Calculated properties

OFR2 run on CdZn3STe3 [Amm2] finished: E_form = -0.55 eV per atom
PET-OMat-S (machine-learned potential) run on NiAs-type PtSn [P63/mmc], -0.75% biaxial strain in the (0001) plane finished: lowest optical phonon frequency at Γ (imaginary shown as negative) = 79.88 cm-1
TASK run on tetragonal CsRbCdZrO4 [#82] finished: calculated bandgap = 5.02 eV
rSCAN run on hexagonal Nb4WCN4 [#187] finished: average volume per atom = 11.0 Å^3/atom
DFT (PBEsol) run on trigonal HgZn7S6Se2 [#156] finished: E_form = -0.69 eV per atom
PET-OMAD-S (machine-learned potential) run on rhombohedral AuCd [#166] finished: average volume per atom = 18.3 Å^3/atom [measured: AuCd (Pm-3m): volume 18.30 Å³/atom (diffraction)]
r2SCAN meta-GGA run on tetragonal Sc2N [#141] (remark: without LO-TO splitting) finished: highest-frequency Γ mode without LO–TO splitting = 471 cm-1
r2SCAN meta-GGA run on Cu8Se3O [F-43m] (remark: doubtful: the cell and its end members may not have kept one structure) finished: enthalpy of mixing ΔH_mix from the Pn-3m end members Cu2O and Cu2Se = 90.11 meV atom⁻¹
rSCAN run on GeS2 [Fdd2] (remark: doubtful: it includes the strain energy of another functional's geometry) finished: E_form = -0.41 eV per atom [measured: GeS2 (P21/c): formation enthalpy -0.431 eV per atom (at 298 K, by fluorine bomb calorimetry)]
r2SCAN+D3(BJ)-ATM run on trigonal MgZn5O6 [#164], at 6 GPa (remark: without LO-TO splitting) finished: highest-frequency Γ mode without LO–TO splitting = 644 cm-1
r2SCAN meta-GGA run on cubic Cu3AsS4 [#215], +0.8% biaxial strain in the (001) plane finished: density of electronic states g(E) within roughly 0.2 eV on either side of the Fermi level = 0.285 states/eV per atom, strain energy per atom = 0.680 meV atom⁻¹, average in-plane stress (σ_xx + σ_yy)/2 (tensile > 0) = 0.702 GPa
DFT (PBEsol) run on L12 TaCo3 [#221] finished: average volume per atom = 11.6 Å^3/atom [measured: volume 12.36 Å³/atom (diffraction)]
DFT (PBEsol) run on tetragonal ZrRu4Ga3 [#123] finished: density of electronic states g(E) within roughly 0.2 eV on either side of the Fermi level = 0.775 states/eV per atom, polycrystalline shear modulus in the Voigt-Reuss-Hill approximation = 93.87 GPa, Young's modulus E in the Hill approximation = 246.4 GPa, elastic stiffness c11 = 353.4 GPa, elastic stiffness c12 = 133.2 GPa, elastic stiffness c13 = 167.7 GPa
MACE-MPA-0 (machine-learned potential) run on triclinic Cs2Sb2SeTe3 [#1] finished: E_form = -0.60 eV per atom
PET-OMAD-S (machine-learned potential) run on rhombohedral Cd3ZnSTe3 [#160] finished: lowest optical phonon frequency at Γ (imaginary shown as negative) = 25.37 cm-1, lattice thermal conductivity (κ_xx + κ_yy + κ_zz)/3 at room temperature = 4.135 W m⁻¹ K⁻¹, lattice thermal conductivity κ_⊥ (normal to c) at room temperature = 4.499 W m⁻¹ K⁻¹, mean κ_lat of the monoisotopic crystal at room temperature = 4.206 W m⁻¹ K⁻¹
r2SCAN meta-GGA run on monoclinic Cs4AuCuAs2 [#12] finished: average volume per atom = 35.8 Å^3/atom
r2SCAN meta-GGA run on cubic ordered Ta0.5Nb0.5W [#225] finished: E_form = -0.07 eV per atom
r2SCAN meta-GGA run on orthorhombic Na4CuNCl2 [#71] finished: density ρ = 2.309 g/cm3, average nearest-neighbor distance = 2.339 Å, a = 3.649 Å, lattice constant b = 6.896 Å, lattice parameter c = 13.74 Å, mean radius of the first coordination shell around the sodium site = 2.379 Å
HSE12s run on L12 MnPt3 finished: lowest optical phonon frequency at Γ (imaginary shown as negative) = 120.4 cm-1
optB88-vdW run on SnGeSSe [Pmmn] finished: average volume per atom = 25.6 Å^3/atom
DFT (PBEsol) run on Cu8PdPt [P4/m] finished: bulk modulus B = 183 GPa
DFT-LDA run on rhombohedral Rb2InBiI6 [#146] (remark: doubtful: it includes the strain energy of another functional's geometry) finished: E_form = -1.16 eV per atom
HSEsol run on tetragonal VSe4 [#124] finished: calculated bandgap = 0.00 eV
HSE06 hybrid DFT run on rhombohedral CsNa2YCl6 [#146] finished: E_form = -2.20 eV per atom